First-principles data

HSE06 hybrid DFT gives Cs4(CN)I3 (space group R3m) a calculated VBM–CBM gap of 5.06 eV.

r2SCAN meta-GGA gives CaTi4O9 (space group P4/n) an E_f of -3.26 eV atom⁻¹.

r2SCAN meta-GGA predicts that LiCa6Ni3O12 (space group C2) has an E_f of -2.27 eV atom⁻¹.

r2SCAN+rVV10 predicts that Cu7Ga4Sb8 (space group P3) (non-spin-polarized) has a crystal density of 6.60 g/cm^3, a cohesive energy per atom of 3.35 eV atom⁻¹ and a D(E_F) of 0.328 per eV per atom.

r2SCAN meta-GGA predicts that InGa5N4 (space group Cm) has a crystal density of 6.24 g/cm^3, a decomposition energy ΔE_d (compound minus competing phases) of 396 meV/atom and a cohesive energy per atom of 3.70 eV atom⁻¹.

r2SCAN meta-GGA predicts that TaN (space group P3m1) has a total magnetic moment per atom of 0.00 μB per atom.

r2SCAN meta-GGA predicts that YPt6In2 (space group R3m) has a total magnetic moment per atom of 0.00 μB per atom.

r2SCAN meta-GGA gives a (001)-oriented surface of Ti18TaFeC20 (space group I4/m) a surface energy of 1.70 J m-2.

r2SCAN meta-GGA predicts that Li4Ti5Sb2Te5 (space group R-3m) has a cell volume per atom of 22.9 Å^3/atom.

r2SCANh predicts that SrFe2ScAsO3 (space group I4mm) has an E_f of -2.10 eV atom⁻¹.

r2SCAN meta-GGA predicts that Pa2HfO7 (space group R-3m) has a total magnetic moment per atom of 0.00 μB per atom.

HSE06 hybrid DFT gives BiNiO2F (space group Cm) an average altermagnetic spin splitting (HSE06) of 0.072 eV.

r2SCAN+rVV10 predicts that ZrO(NO2)2 (space group Imm2) has a total magnetic moment per atom of 0.00 μB per atom.

r2SCAN meta-GGA predicts that ZrO2 (space group P4/nmm) has a crystal density of 6.51 g/cm^3, a decomposition energy ΔE_d (compound minus competing phases) of 193 meV/atom and a cohesive energy per atom of 7.34 eV atom⁻¹. As measured, ZrO2 (phase not stated) has a density of 6.1 g/cm³ (structural zirconia ceramic) and a cohesive energy of 7.7 eV per atom (heat of atomization, solid oxide).

BEEF-vdW against the same mixture relaxed again predicts that VBSeS3 (space group C2/m) (compare: mixture) (remark: relaxed again to a volume 10% larger than its try's) has an E(compound) − E(competing-phase mixture) in BEEF-vdW of 21 meV/atom.

r2SCAN meta-GGA gives a (110)-oriented surface of Rb3Li(O2)4 (space group I4/mmm) a surface energy of 0.20 J m-2.

r2SCAN meta-GGA predicts that W6Ge (space group Pmmm) has a crystal density of 17.72 g/cm^3, a decomposition energy ΔE_d (compound minus competing phases) of 177 meV/atom, a cohesive energy per atom of 7.21 eV atom⁻¹ and a D(E_F) of 0.45 per eV per atom.

r2SCAN+rVV10 predicts that Nb2Cu2Si2Sb (space group Pmmn) (non-spin-polarized) has a calculated VBM–CBM gap of 0.00 eV.

r2SCAN+rVV10 gives Co2FeSe3 (space group P21/m) a calculated VBM–CBM gap of 0.10 eV.

r2SCAN meta-GGA gives MnFe3Si4 (space group R3) an E_f of -0.28 eV atom⁻¹.

r2SCAN meta-GGA predicts that CuInO (space group I4/mmm) has an E_f of -0.53 eV atom⁻¹.

r2SCAN meta-GGA gives MnFe7 (space group Im-3m) an incompressibility of 160 GPa.

r2SCAN meta-GGA gives LiSrP (space group P63/mmc) a r2SCAN high-frequency relative permittivity of 6.96.

r2SCAN meta-GGA predicts that AuScGeO5 (space group Pmma) has a cell volume per atom of 14.7 Å^3/atom.

derived from the RPA on the volume (on r2SCAN's orbitals) gives Ir2MnSn (space group P4/mmm) a RPA mass density of 14.94 g/cm^3.

r2SCAN+U+rVV10 gives VO2(M1) (non-spin-polarized) a cell volume per atom of 9.6 Å^3/atom. Experimentally, VO2 (P21/c) has a volume of 9.84 Å³/atom (diffraction).

r2SCAN+U gives BiMg2Fe3O9 (space group P6322) an E_f of -1.89 eV atom⁻¹.

r2SCAN meta-GGA gives a (116)-oriented surface of Nb2Fe (space group I4/mmm) a surface energy of 2.53 J m-2.

r2SCAN meta-GGA predicts that PdSb2O6 (space group P-31m) has a maximum local moment m_max of 1.37 Bohr magnetons, a magnetization of 0.00 T and an energy by which FM order is favored over the best competing order of -36 meV per magnetic atom.

r2SCAN meta-GGA gives Ba2Ti2Te5 (space group I4/mmm) a total magnetic moment per atom of 0.00 μB per atom.

DFT (PBEsol) gives TcCo2Pt (space group Cmcm) a crystal density of 13.89 g/cm^3, a decomposition energy ΔE_d (compound minus competing phases) of 106 meV/atom and a D(E_F) of 1.18 per eV per atom.

r2SCAN+rVV10 predicts that CoSiTe4 (space group P-3m1) has a total magnetic moment per atom of 0.00 μB per atom.